{"compound": "Ti₂SiC MAX phase", "method": "DFT (r2SCAN)", "formation energy [eV per atom]": -0.86}
{"compound": "NaScGeS₄", "space_group": "Pnma, #62", "method": "G0W0@r²SCAN", "computed excess of the least direct gap over the band gap by G0W0, before the exciton [eV]": 0.00}
{"compound": "HfNbFe₃Rh", "space_group": "P4mm, #99", "method": "DFT (r2SCAN)", "remark": "the magnetic order is undecided", "magnetic moment [μB per atom]": 0.00}
{"compound": "SrTiTeO₅", "space_group": "P4/mmm, #123", "method": "DFT (r2SCAN)", "computed least direct gap [eV]": 1.68}
{"compound": "alpha-magnesium pyrophosphate", "experiment": "volume = 10.82 Å³/atom (296 K, diffraction)", "method": "DFT (r2SCAN)", "volume [Å³ per atom]": 10.9}
{"compound": "TiMnCo₄Ge₂(011) surface", "space_group": "Amm2, #38", "method": "DFT (r2SCAN)", "surface energy [J/m²]": 1.75}
{"compound": "Ti₂WO₆", "space_group": "Pbcn, #60", "method": "r²SCAN+U", "magnetic moment [μB per atom]": 0.00}
{"compound": "Ti₄Mn₂AlC₅", "space_group": "P6₃/mmc, #194", "system": "j: 0.55, double counting: fixed, bands: r2scan, kelvin: 600", "method": "r²SCAN+DMFT at 600 K with J = 0.55 eV and a fixed double counting", "magnetic ions' share of the states at the poorer edge of the gap by DMFT, taken as 0 if there is no gap or a wide band sets it [%]": 0.00}
{"compound": "SbI", "space_group": "C2/m", "system": "no spin", "method": "r²SCAN+rVV10", "formation energy [eV per atom]": -0.22}
{"compound": "TiNbFe₄Sn₂", "space_group": "P4/mmm, #123", "method": "DFT (PBEsol)", "formation energy [eV per atom]": -0.22}
{"compound": "Sc2GaTiO6", "space_group": "Pna21", "method": "r²SCAN+U", "formation energy [eV per atom]": -3.27}
{"compound": "La₂FeS₄", "space_group": "P2₁/m, #11", "method": "HSE06+D3", "volume [Å³ per atom]": 22.3}